DFT results

r²SCAN gives NiLa$_{2}$Te [R-3m, no. 166] (in the unit cell of La$_{2}$PtTe) a lowest optical phonon at the zone centre (negative if imaginary) of 54.94 cm⁻¹.

PBEsol gives CsKGa2Pb2 [P4mm] a volume of 34.0 Å³ per atom.

MACE-MPA-0 (machine-learned potential) predicts that ZnPd$_{2}$Sc$_{2}$ [Immm, no. 71] has a volume of 18.5 Å³ per atom.

r²SCAN predicts that CdSnSb2 [I-42d] (+1.2% biaxial strain in the (100) plane) has an energy relative to the unstrained cell of 1.693 meV/atom and a mean in-plane stress, positive in tension of 0.633 GPa.

r²SCAN predicts that PtCu2Al [I-4m2] (on the lattice of PtNi2Al) (remark: without LO-TO splitting) has a highest zone-center phonon of 323 cm⁻¹.

mBEEF predicts that AlNi$_{2}$Mg [P4/mmm, no. 123] (in the unit cell of MgPt$_{2}$Al) has a density of states within about 0.2 eV of the Fermi level of 0.519 states/eV per atom and a mean Fermi velocity of 4.521 10⁵ m/s.

PBEsol gives Y2Ni2Ga [Immm] (+0.75% biaxial strain in the (001) plane) a lowest optical phonon at the zone centre (negative if imaginary) of 128.2 cm⁻¹.

HSE06 gives VTiSiC3 [P3m1] a bulk modulus of 208 GPa.

BEEF-vdW gives vanadium ditelluride [P6$_{3}$mc, no. 186] a volume of 27.6 Å³ per atom. Measurements on VTe2 (C2/m) find a volume of 24.47 Å³/atom (diffraction).

MACE-MPA-0 (machine-learned potential) predicts that NbMo4Pt2Ru [P-4m2] has an elastic constant C44 of 56.17 GPa, a Poisson's ratio (Hill average) of 0.360, a longitudinal speed of sound in a polycrystal of 5.256 km/s, a transverse speed of sound in a polycrystal of 2.459 km/s and an elastic Debye temperature of 326.9 K.

HSE12 gives RuTa$_{2}$ [P-3m1, no. 164] a density of states within about 0.2 eV of the Fermi level of 0.219 states/eV per atom.

LDA gives Cd3Hg3S2Se4 [P-3m1] (remark: doubtful: it includes the strain energy of another functional's geometry) a formation energy of -0.33 eV per atom.